First-principles data

GaS in R-3m, +2.25% shear strain between [11-20] and [0001] by r2SCAN+D3(BJ) (remark: without LO-TO splitting) -> highest zone-center phonon 367 cm-1 [experimental value: GaS (3R rhombohedral R-3m): highest zone-centre phonon = 362 cm⁻¹ (film, Raman)]
orthorhombic MgNOY in Pmc2_1, orthorhombic by MACE-MPA-0 (machine-learned potential) (remark: without LO-TO splitting) -> highest zone-center phonon 514 cm-1
rhombohedral Be4NaP3 in R-3m, rhombohedral by PET-OMat-S (machine-learned potential) (remark: without LO-TO splitting) -> highest zone-center phonon 672 cm-1
tetragonal CuHf2In in P4/mmm, tetragonal by PBEsol (remark: without LO-TO splitting) -> highest zone-center phonon 167 cm-1
Sr2NH in P-3m1, on the lattice of Ba2NH by PBEsol (remark: without LO-TO splitting) -> highest zone-center phonon 571 cm-1
rhombohedral Br6Ca2InK in R3, rhombohedral by MACE-MPA-0 (machine-learned potential) (remark: without LO-TO splitting) -> highest zone-center phonon 177 cm-1
orthorhombic AlNi4Sc in Cmmm, orthorhombic by PBEsol (remark: without LO-TO splitting) -> highest zone-center phonon 459 cm-1
trigonal CGe4Si in P3m1, trigonal, at a pressure of 4.5 GPa by PBEsol (remark: without LO-TO splitting) -> highest zone-center phonon 657 cm-1